Simulation summary

Calculations on a (010)-oriented surface of ordered InAs0.4Sb0.6 (Cm, #8) (9.0 Å slab) with HSE12 yield a theoretical smallest direct gap of 1.540 eV. In experiments on bulk InAs0.4Sb0.6 (alloy, F-43m), the optical gap is 0.1 eV (298 K, approximate composition of gap minimum; may be raised by Moss-Burstein shift, optical absorption).

Calculations on WSTe (Pmma, #51) with HSE12 yield a theoretical smallest direct gap of 1.665 eV.

Calculations on a (010)-oriented surface of AuCoS2 (P2/c, #13) (16.6 Å slab) with HSE06 yield a theoretical smallest direct gap of 0.744 eV.

Calculations on a (10-10)-oriented surface of Ca3STe2 (P63/mmc, #194) (11.0 Å slab) with sX-LDA (remark: doubtful: the cells may differ in a second way, such as a distortion that only some of them made, so their differences needn't come from the stated change) yield a theoretical smallest direct gap of 0.704 eV.

With r²SCAN, we obtain for a (010)-oriented surface of Ba3MoO6 (C2/m, #12) (9.1 Å slab) (remark: doubtful: the cells may differ in a second way, such as a distortion that only some of them made, so their differences needn't come from the stated change) a theoretical smallest direct gap of 2.111 eV.

Calculations on a sheet of tetragonal BiOBr (P4/nmm) (1 layer) with evGW0@PBEsol yield a theoretical smallest direct gap of 5.032 eV. In the lab, bulk BiOBr (P4/nmm) shows a smallest direct gap of 3.0 eV (293 K, optical absorption).

With HSE06, we obtain for a (10-11) slab of ZrGe2O6 (~12 Å thick, indexed on the ordered crystal's axes, outermost O replaced by S) a theoretical smallest direct gap of 3.901 eV.

With PBEsol, we obtain for the (010) surface of Ca2SiS4 (Fddd) (11.9 Å film) a theoretical smallest direct gap of 2.672 eV.

With HSE06, we obtain for a (100)-oriented surface of La3NOS2 (C2/m, #12) (7.8 Å slab) a theoretical smallest direct gap of 2.056 eV.

With HSE06+D3(BJ), we obtain for In2Sb4Se4Te5 (Cm) a theoretical smallest direct gap of 0.646 eV.

With HSE06, we obtain for a (110)-oriented surface of Cu2SiS3 (Cmc21, #36) (5.4 Å slab) a theoretical smallest direct gap of 2.443 eV. In the lab, bulk Cu2SiS3 (Cc) shows a band gap of 2.56 eV (powder).

With r²SCAN, we obtain for a (001)-oriented surface of RaAg2SiSe4 (I222, #23) (8.4 Å slab) a theoretical smallest direct gap of 1.846 eV.

With r2SCAN+rVV10, we obtain for a (100)-oriented surface of LaVO4 (P4/nbm, #125) (11.5 Å slab) a theoretical smallest direct gap of 3.233 eV.

Calculations on a (001)-oriented surface of Sc2InN3 (Cmcm, #63) (4.5 Å slab) with HSEsol yield a theoretical smallest direct gap of 2.492 eV.

Calculations on a (010)-oriented surface of CeIrSb (Pnma, #62) (6.8 Å slab) with PBEsol (remark: doubtful: the gap is so narrow that the bands may be crossed or inverted) yield a theoretical smallest direct gap of 0.018 eV.

Calculations on a (10-10)-oriented surface of SrSiV2O8 (P-3, #147) (9.2 Å slab) with r²SCAN yield a theoretical smallest direct gap of 3.176 eV.